First-principles data

With PET-OMat-S (machine-learned potential), we obtain for hexagonal Nb5P6 (space group P6_3/mcm) a shear modulus (Hill average) of 54.35 GPa, a Young's modulus (Hill average) of 140.9 GPa, an elastic constant C11 of 172.4 GPa, an elastic constant C12 of 79.32 GPa, an elastic constant C13 of 92.12 GPa and an elastic constant C33 of 168.2 GPa.

With GW (G₀W₀@PBE), we obtain for rhombohedral AsSbSe2Te (space group R3m) a computed band gap of 0.46 eV.

With DFT-PBE, we obtain for tetragonal Mo3P (trimolybdenum phosphide) (space group I-42m) (+0.8% [100] uniaxial strain) a computed band gap of 0.00 eV. As measured, unstrained Mo3P (I-42m) has a band gap of 0 eV (a metal, no gap).

Calculations on Zn2SeTe (space group P3m1) (+3% uniaxial strain along [0001], other dimensions held) with HSE06@PBE yield a computed band gap of 1.07 eV. Experiment gives unstrained ZnSe0.5Te0.5 (alloy, F-43m) a band gap of 2.3 eV.

With DFT-PBE, we obtain for tetragonal Sc3Al2N5 (space group I4/mmm) an elastic constant C44 of 181.7 GPa.

With PET-OMat-S (machine-learned potential), we obtain for tetragonal Fe2CoIn (space group P4/mmm) (remark: without LO-TO splitting) a highest zone-center phonon of 249 cm-1.

Calculations on CuPt-ordered Ga2AsSb with DFT-PBE yield a shear modulus (Hill average) of 32.56 GPa, a Young's modulus (Hill average) of 80.54 GPa, an elastic constant C11 of 97.85 GPa, an elastic constant C12 of 29.73 GPa, an elastic constant C13 of 23.75 GPa and an elastic constant C33 of 108.7 GPa.

Calculations on VWC2 (space group P-6m2) with DFT-PBEsol yield a volume of 11.2 Å³/atom.

With PBE+D3, we obtain for RbC8 (space group P6/mmm) (+2% biaxial strain in the (0001) plane, other dimensions held) a density of states within about 0.2 eV of the Fermi level of 0.245 states/eV per atom and a mean in-plane stress, positive in tension of 11.80 GPa.

Calculations on monoclinic SnGe8Si (space group Cm) with DFT-PBEsol (remark: doubtful) yield a shear modulus (Hill average) of 44.73 GPa, a Young's modulus (Hill average) of 108.9 GPa, a Poisson's ratio (Hill average) of 0.218, a Vickers hardness (empirical estimate) of 6.754 GPa, a longitudinal speed of sound in a polycrystal of 4.916 km/s and a transverse speed of sound in a polycrystal of 2.953 km/s.

With r2SCAN+D3(BJ), we obtain for InGa7Se8 (space group P3m1) a hole mass (harmonic mean over directions) of 0.318 m_e.

Calculations on monoclinic Hf2Zr3N5 (space group C2/m) with PET-OMat-S (machine-learned potential) yield a shear modulus (Hill average) of 131.8 GPa, a Young's modulus (Hill average) of 334.6 GPa, a Poisson's ratio (Hill average) of 0.270, a longitudinal speed of sound in a polycrystal of 6.551 km/s, a transverse speed of sound in a polycrystal of 3.678 km/s and an elastic Debye temperature of 533.1 K.

With DFT-PBEsol, we obtain for orthorhombic Ta2O5 (tantalum(V) oxide) (space group Pmmn) a computed band gap of 2.12 eV. In experiments on Ta2O5 (Amm2), the band gap is 4.0 eV (powder, diffuse reflectance).

With DFT-PBE, we obtain for LaScAl2O6 (space group P4/mmm) (at 15 GPa) a computed smallest direct gap of 2.583 eV.

Calculations on WTiIr2Co4 (space group Amm2) with DFT-PBEsol yield a density of 14.41 g/cm³, a mean distance to the nearest neighbour of 2.522 Å, a lattice constant a of 4.170 Å, a lattice constant b of 5.259 Å, a lattice constant c of 8.950 Å and a mean distance from the Ti site to its 12 nearest neighbours of 2.602 Å.

Calculations on orthorhombic Ga3AlP2Sb2 (space group Pmm2) with PET-OMAD-S (machine-learned potential) yield a lowest optical phonon at the zone centre (negative if imaginary) of 51.70 cm⁻¹.

Calculations on wurtzite gallium(III) nitride (biaxially strained by +1.5% in the (11-20) plane) with DFT-PBEsol yield an energy relative to the unstrained cell of 5.309 meV/atom.

With rSCAN, we obtain for rhombohedral LiBiO3 (lithium bismuthate) (space group R-3) a hole mass (harmonic mean over directions) of 2.892 m_e.

Calculations on monoclinic InTaAs2Cl2 (space group Pm) (biaxially strained by -1.6% in the (001) plane) with PBE+D3(BJ) yield a lattice constant a of 5.899 Å, a lattice constant b of 3.559 Å, a lattice constant c of 7.147 Å, a density of 5.725 g/cm³, a mean distance to the nearest neighbour of 2.549 Å and a shortest distance from As to its first shell of neighbours of 2.463 Å.

With DFT-PBEsol, we obtain for rock-salt manganese monoxide (remark: not the ground state) a volume of 10.2 Å³/atom. As measured, MnO (Fm-3m) has a volume of 10.97 Å³/atom (diffraction).

Calculations on a sheet of ZrTiSn2S8 with DFT-PBEsol yield an ionization potential of 6.58 eV.

Calculations on tetragonal YSc2As3 (space group P4/mmm) with DFT (LDA) yield a density of states within about 0.4 eV of the Fermi level of 0.143 states/eV per atom.

Calculations on CaAl2HfO6 (space group Imm2) (at 12 GPa) with DFT-PBE yield a volume of 9.6 Å³/atom.

With DFT-r2SCAN, we obtain for orthorhombic Hf3Zr (space group Pmm2) a density of states within about 0.2 eV of the Fermi level of 0.683 states/eV per atom and a mean Fermi velocity of 3.907 10⁵ m/s.